Calculated properties

Task: estimate the PBEsol result for antifluorite sodium selenide (#225).
Answer: K0 25 GPa

Task: estimate the PBEsol result for delta′-dititanium nitride.
Answer: cell volume per atom 12 Å³ per atom
In experiments on Ti2N (I41/amd), the volume is 12.58 Å³/atom (diffraction).

Task: estimate the PET-OMAD-S (machine-learned potential) result for potassium lanthanum sulfide (KLaS₂) (#166) ((0001) plane strained biaxially by +3%).
Answer: strain energy 10.20 meV/atom and average in-plane stress (tensile positive) 1.729 GPa

Q: What does PBEsol give for wurtzite boron phosphide (at 4 GPa)?
A: The length of lattice vector a is 3.155 Å, the c-axis length is 5.236 Å, the density is 3.073 g/cm3, the mean nearest-neighbour (NN) spacing is 1.938 Å, the shortest B nearest-neighbour distance is 1.938 Å and the longest B–X distance (X = first-shell neighbor) is 1.958 Å.
In experiments on BP (sphalerite, F-43m) at ambient pressure, the density is 2.97 g/cm³ (theoretical (X-ray) density).

Q: What does PBE give for AlB2-type niobium diboride (#191)?
A: The D(E) averaged from about 0.2 eV below to about 0.2 eV above EF is 0.341 states/eV per atom and the average Fermi velocity is 8.164 10⁵ m/s.

Q: What does HSE06@PBE give for fluorite CdF2 (Fm-3m) (on the lattice of CaF2)?
A: The calculated bandgap energy is 5.0 eV.
In the lab, unstrained CdF2 (Fm-3m) shows a band gap of 8.0 eV (approximate).

Q: What does PBEsol give for body-centered cubic molybdenum?
A: The length of lattice vector a is 3.127 Å, the density is 10.42 g/cm3, the mean nearest-neighbour (NN) spacing is 2.708 Å, the shortest Mo nearest-neighbour distance is 2.708 Å and the longest Mo–X distance (X = first-shell neighbor) is 2.708 Å.
Measurements on Mo (Im-3m) find a = 3.15 Å and a density of 10.22 g/cm³ (bcc, 293 K).

Task: estimate the PBEsol result for WC-type niobium nitride ((112̄0) plane strained biaxially by +1%).
Answer: calculated bandgap energy 0.0 eV
Experiment gives unstrained NbN (phase not stated) a band gap of 0 eV (a metal, no gap).